| crystal | space group | case | functional | remark | result | measured |
|---|---|---|---|---|---|---|
| AgNi2Ga | P4/mmm | - | LDA | doubtful | avg. Fermi velocity v_F 3.476 10⁵ m/s | - |
| KBiTi2O6 | Pmm2 | - | HSE06 | - | density ρ 5.428 g/cm³; mean nearest-neighbor separation 1.974 angstrom; a 3.758 angstrom; unit-cell parameter b 7.606 angstrom; unit-cell edge length c 4.708 angstrom; average distance from the K site to its 4 nearest neighbors 2.803 angstrom | K0.5Bi0.5TiO3 (alloy, tetragonal, P4mm): density 5.77 g/cm³ (ceramic, 298 K, X-ray density, powder XRD Rietveld) |
| MnFeB2 | Amm2 | under biaxial strain of +4.5% in the (001) plane | AM05 | - | N(E) within ~0.2 eV of E_F 0.572 states/eV per atom; avg. Fermi velocity v_F 2.747 10⁵ m/s; electron spin polarization in an energy window around E_F -46.07 %; highest spin magnetic moment among all atomic sites 1.719 μB; total energy per atom referenced to zero strain 52.09 meV per atom; average in-plane stress (tensile positive) 22.28 GPa | - |
| In3SbSe2 | I4/mmm | +1.6% [110] uniaxial strain | LDA | - | cell volume per atom 25.1 Å^3/atom | - |
| LiZnP | P63mc | - | PBEsol | without LO-TO splitting | highest optical phonon frequency at Γ 342 cm-1 | LiZnP (F-43m): highest zone-centre phonon 363 cm⁻¹ (Raman scattering) |
| Nb2Ta2CN3 | P3m1 | - | PBEsol | - | ΔH_f -0.99 eV per atom | - |
| NaAlAsH | P6_3mc | -2% [11-20] uniaxial strain | HSE06 | - | calculated E_g (direct) 3.393 eV | - |
| BaPdZn2Si | I4mm | - | r2SCAN+D3(BJ)-ATM | - | N(E) within ~0.2 eV of E_F 0.431 states/eV per atom | - |
| HfCuSn | P4/nmm | - | AM05 | - | N(E) within ~0.2 eV of E_F 0.398 states/eV per atom | - |
| SnSiGe2 | P3m1 | +1.5% [1-100] uniaxial strain | PBEsol | - | total energy per atom referenced to zero strain 1.796 meV per atom; uniaxial stress σ (positive in tension) 1.545 GPa | - |
| Ti6PdIn | Pm-3 | - | HISS | - | calculated band gap 0.00 eV | - |
| Li2ZnSnS3Se | P1 | - | PET-MAD-S 1.6 (machine-learned potential) | - | lowest zone-center optical phonon frequency (negative if imaginary) 90.64 cm-1 | - |
| InScAl6N8 | P3m1 | - | PET-MAD-S 1.6 (machine-learned potential) | without LO-TO splitting | highest optical phonon frequency at Γ 804 cm-1 | - |
| NaBa2SbO | P4/mmm | - | LDA | doubtful: it includes the strain energy of another functional's geometry | ΔH_f -1.63 eV per atom | - |
| TiSn2Se6 | C2/m | under biaxial strain of -3% in the (001) plane | SCAN | - | calculated band gap 0.00 eV | - |
| BaSr2CaTe4 | Cmmm | - | PBEsol+D3(BJ)-ATM | - | v_L (polycrystal) 3.688 km s⁻¹; v_t (polycrystal) 2.110 km s⁻¹; θ_D from elastic constants 214.2 K | - |